Computed values

- CsRbBi3 (space group Fmmm): PET-OMAD-S (machine-learned potential) volume 45.5 Å³ per atom
- As4 Ga3 Sb1 (space group P3m1): SCAN calculated energy band gap 0.00 eV
- MgSc3Ni2 (space group P4/mmm): r²SCAN cell length a 3.184 angstrom, c 10.85 angstrom, density 4.176 g/cm3, mean NN distance 2.786 angstrom
- L12 Ni3Fe (space group Pm-3m): r2SCAN+rVV10 volume 10.7 Å³ per atom [observed: volume 11.14 Å³/atom (diffraction)]